ordered In0.5Ga1.5NSb (Cm), (010) facet, slab thickness = 9.5 Å by rev-vdW-DF2 -> calculated direct band gap 0.373 eV
Bi4Sb2Se4Te5 (Cm), isolated sheet, 1 layer thick by r2SCAN+D3(BJ) -> calculated direct band gap 1.216 eV
ZnPS3 (P-1), isolated sheet, 2-layer slab by HSE06+D3 -> calculated direct band gap 4.215 eV
Ba2HgAsBi (Cmc2_1), (110) facet, slab thickness = 9.2 Å by HISS -> calculated direct band gap 1.111 eV
cesium aluminum antimonide (Cs6AlSb3) (P2_1/m), (010) facet, slab thickness = 12.9 Å by HSE12s -> calculated direct band gap 0.752 eV
hexagonal La2O3 (P-3m1), (10-11) surface, 8.9 Å film by PBEsol+D3 (remark: doubtful: the pseudopotential, basis or grid may have caused an error) -> calculated direct band gap 2.228 eV [lab value: La2O3 (C-form, Ia-3): optical gap = 5.6 eV (film, onset of strong absorption, UV absorption edge)]
cesium aluminum selenide (CsAlSe2) (C2/c), (100) facet, slab thickness = 10.6 Å by WC -> calculated direct band gap 2.272 eV
lanthanum thallium sulfide (LaTl5S4) (C2/m) by GW (G₀W₀@PBEsol) -> calculated direct band gap 2.080 eV
ordered Mg0.4Cd0.2Zn0.4Se (I-4m2), (100) facet, slab thickness = 8.2 Å by HISS -> calculated direct band gap 3.207 eV
ordered InTe0.5Se0.5 (P-3m1) by HSE06+D3(BJ) -> calculated direct band gap 0.918 eV
In2GaAsSb2 (I-4m2), (100) facet, slab thickness = 4.4 Å by HISS+SOC -> calculated direct band gap 1.572 eV
LiNbO3-type MgTiO3 (R3c), (11-20) facet, slab thickness = 5.1 Å by r2SCAN -> calculated direct band gap 3.745 eV [lab value: bulk MgTiO3 (R-3): band gap = 3.7 eV (298 K)]
AgBO2 (C2/c) by HSE12 -> calculated direct band gap 3.727 eV
Mg6S5Se (C2/m), (010) facet, slab thickness = 5.5 Å by r2SCAN -> calculated direct band gap 1.185 eV
β-Ca3N2, (10-10) facet, slab thickness = 7.1 Å by r2SCAN (remark: doubtful: the gap is so narrow that the bands may be crossed or inverted) -> calculated direct band gap 0.112 eV [lab value: bulk Ca3N2 (α, anti-bixbyite, Ia-3): band gap = 1.55 eV]
scheelite ScVO4, (001) facet, slab thickness = 10.6 Å by HISS -> calculated direct band gap 4.873 eV [lab value: bulk ScVO4 (I41/amd): optical gap = 3.49 eV (77 K, lowest band of the luminescence excitation spectrum)]
H2InPO5 (P-1) by HSE06 -> calculated direct band gap 5.666 eV
barium tin telluride (BaSn2Te3) (Pmc2_1), (110) facet, slab thickness = 8.2 Å by BEEF-vdW -> calculated direct band gap 1.105 eV
lautite (CuAsS), (110) facet, slab thickness = 5.3 Å by HSE06 -> calculated direct band gap 1.095 eV
Y4N2STe2 (C2/m), (010) surface, 7.9 Å film by PBEsol -> calculated direct band gap 1.328 eV
ordered Mg0.4Cd0.6Se0.2Te0.8 (R3m), (11-20) facet, slab thickness = 9.0 Å by HSE12 -> calculated direct band gap 2.729 eV
ordered GeSe0.5Te0.5 (R3m) by HSE06 -> calculated direct band gap 1.459 eV
lithium oxide (LiO) (P-6m2), (11-20) facet, slab thickness = 9.3 Å by HSE12 -> calculated direct band gap 4.398 eV [lab value: bulk LiO (P63/mmc): optical gap = 3.0 eV (powder, 295 K, UV/Vis diffuse reflectance)]
cesium potassium iodide (Cs2KI3) (P-3m1) by r2SCAN+SOC -> calculated direct band gap 4.113 eV